Simulation summary

formula; space group; method; atomic volume [Å³/atom]; observed
BGO (Bi4Ge3O12); -; RPBE; 17; volume 15.22 Å³/atom (diffraction)
1T-Se2Zr; -; r2SCANh; 27; -
O2Ru; P4_2/mnm, tetragonal; PBE0; 10; volume 10.45 Å³/atom (diffraction)
AgAuTe4; P2/c, monoclinic; HSE06+D3; 27; volume 27.81 Å³/atom (diffraction)
KBiSe2; R-3m; SCAN; 30; volume 30.22 Å³/atom (298 K, diffraction)
NdFeO3; Pnma; DFT (LDA); 11; volume 11.82 Å³/atom (293 K, diffraction)
Heusler MnRu2Si; Fm-3m, cubic; r2SCAN+D3; 13; -
L12 YPd3; Pm-3m; MS2; 17; volume 16.89 Å³/atom (diffraction)
β-AlNi; -; vdW-DF3-opt2; 12; volume 11.96 Å³/atom (diffraction)
scheelite-type CaMoO4; -; HSE06+D3; 13; volume 12.98 Å³/atom (diffraction)
I6Pb5S2; C2/m, monoclinic; DFT-PBE; 39; volume 35.26 Å³/atom (diffraction)
B2 RuZr; Pm-3m, cubic; DFT-PBEsol; 17; volume 17.21 Å³/atom (diffraction)